Computed values

At the PET-OMat-S+D3(BJ) (machine-learned potential) level, Ta2O5 (space group Cmmm) (+2% biaxial strain in the (100) plane) shows an average volume per atom of 14.4 Å3/atom. Measurements on unstrained Ta2O5 (Pmmm) find a volume of 12.73 Å³/atom (diffraction).